Calculated properties

## RbBC (P63/mmc)
PET-MAD-S 1.6 (machine-learned potential) results
volume per atom: 12.7 Å³/atom

## Rb4MgP2 (R-3m)
r²SCAN-L results
volume per atom: 40.2 Å³/atom

## In3AlP2Sb2 (Cmm2)
DFT (LDA) results
volume per atom: 27.7 Å³/atom

## Hg2Zn3S3Se2 (R3m)
PET-OMat-S (machine-learned potential) results
volume per atom: 24.1 Å³/atom

## Be3ZnSeTe3 (Pm), biaxial ε∥ = -2%, (100) plane
GFN1-xTB (tight binding) results
volume per atom: 21.5 Å³/atom

## YSc2InN4 (P4/mmm), biaxial ε∥ = +1%, (001) plane
DFT-r2SCAN results
volume per atom: 12.8 Å³/atom

## SiSn (P63mc), P = 2 GPa
DFT (LDA) results
volume per atom: 25.1 Å³/atom

## AlTe (aluminum monotelluride) (R3m)
DFT (LDA) results
volume per atom: 29.5 Å³/atom

## GaAlB2P4 (Pm), biaxial ε∥ = -0.8%, (100) plane
PBE0 results
volume per atom: 15.6 Å³/atom

## 2-manganese tetraphosphide (P-1)
DFT-r2SCAN results
volume per atom: 14.5 Å³/atom
experiment: volume = 14.61 Å³/atom (diffraction)

## Bi2O2Se (bismuth oxyselenide) (I4/mmm), P = 5 GPa
PET-OMAD-S (machine-learned potential) results
volume per atom: 17.3 Å³/atom
experiment: Bi2O2Se (I4/mmm) at ambient pressure: volume = 18.49 Å³/atom (diffraction)

## TiAl5 (Amm2)
SOGGA11 results
volume per atom: 16.9 Å³/atom